Calculations on Fe3O4 in F-43m with PBE yield a density of states within about 0.4 eV of the Fermi level of 0.629 states/eV per atom, a spin polarisation near the Fermi level of -50.84 % and a largest spin moment on one atom of 3.417 μB. As measured, Fe3O4 (Fd-3m) has an ordered moment of 3.82 μB (for Fe, A site, polarized neutron diffraction).
With PBE, we obtain for face-centered cubic cobalt metal (-0.5% equibiaxial strain in (110)) a volume of 10.8 Å³/atom. When unstrained Co (Fm-3m) is measured, the volume is 11.13 Å³/atom (291 K, diffraction).
Calculations on Al2InP3 in P3m1 (cell parameters taken from InAl2As3) with LDA yield a calculated smallest direct gap of 1.238 eV.
Calculations on ZnCdSe2 in R3m (cell parameters taken from CdZnS2) with MACE-MPA-0 (machine-learned potential) (remark: without LO-TO splitting) yield a highest zone-center phonon of 247 cm-1.